First-principles data

Q: What does SevenNet-l3i5 (machine-learned potential) give for Mg$_{2}$AgAu (#123)?
A: The Voigt–Reuss–Hill shear modulus is 11.29 GPa and the VRH Young's modulus is 32.18 GPa.

Task: estimate the rev-vdW-DF2 result for a sheet of Sc2Ge2S5 (P-3m1) (1 layer).
Answer: valence band maximum below the vacuum level 6.25 eV

Task: estimate the r2SCAN+D4 result for a neutral indium vacancy (site 2 of 2) in In$_{4}$AlGaAs$_{6}$ (#8) (36-atom supercell, elemental reference states) (remark: doubtful: it includes the strain energy of another functional's geometry).
Answer: defect formation enthalpy ΔH$_{f}$ 4.11 eV

Q: What does AM05 give for a substitutional arsenic dopant in germanium (12.5% As substitution)?
A: The D(E) averaged from about 0.4 eV below to about 0.4 eV above E$_{F}$ is 0.311 states/eV per atom.

Q: What does DFT (PBEsol) give for the (11$\bar{2}$0) rhombohedral germanium selenide surface (film thickness 21.5 Å)?
A: The calculated E$_{g}$ is 0.40 eV.
When bulk GeSe (orthorhombic) is measured, the band gap is 1.2 eV (approximate value).

Q: What does DFT (PBEsol) give for the (010) surface of orthorhombic PtSi (Pnma) (5.4 Å film)?
A: The E$_{vac}$ − E$_{F}$ is 4.87 eV.
Experiment gives PtSi (Pnma) a work function of 4.97 eV.

Q: What does MS2 give for KMg2Zn2AsO3 (Amm2) (remark: doubtful: it includes the strain energy of another functional's geometry)?
A: The mixing energy relative to KZn$_{4}$AsO$_{3}$ and KMg$_{4}$AsO$_{3}$ in the P$\bar{6}$m2 structure is -40.26 meV per atom.

Q: What does PET-OMat-S+D3(BJ) (machine-learned potential) give for a neutral indium-on-yttrium antisite in YInGa$_{2}$O$_{6}$ (#146) (40-atom supercell, elemental reference states)?
A: The defect formation enthalpy ΔH$_{f}$ is 4.77 eV.

Q: What does rev-vdW-DF2 give for a neutral scandium vacancy in Sc$_{2}$Ge$_{2}$Te$_{5}$ (#164) (36-atom simulation cell)?
A: The average outward breathing displacement of the defect's nearest neighbours is 0.118 Å and the maximum host-atom displacement Δr$_{max}$ is 0.410 Å.

Q: What does DFT (PBEsol) give for the (101) CuAl2-type iron distannide surface (film thickness 8.1 Å) (remark: not the ground state)?
A: The D(E) averaged from about 0.2 eV below to about 0.2 eV above E$_{F}$ is 0.806 states/eV per atom, the spin polarization ratio near the Fermi energy is -32.87 % and the largest local spin magnetic moment μ$_{spin}$ is 2.085 μ_B.

Q: What does DFT (r2SCAN) give for TlPbI3 (Cmcm)?
A: The average volume per atom is 42.3 Å3/atom.
When TlPbI3 (Cmcm) is measured, the volume is 40.81 Å³/atom (diffraction).

Task: estimate the PBE+D3 result for Cl substituting for S in demicheleite-(I) (BiSI) (Pnma) (1 in 8) (remark: doubtful).
Answer: total magnetization of the cell 0.272 μ_B and largest local spin magnetic moment μ$_{spin}$ 0.069 μ_B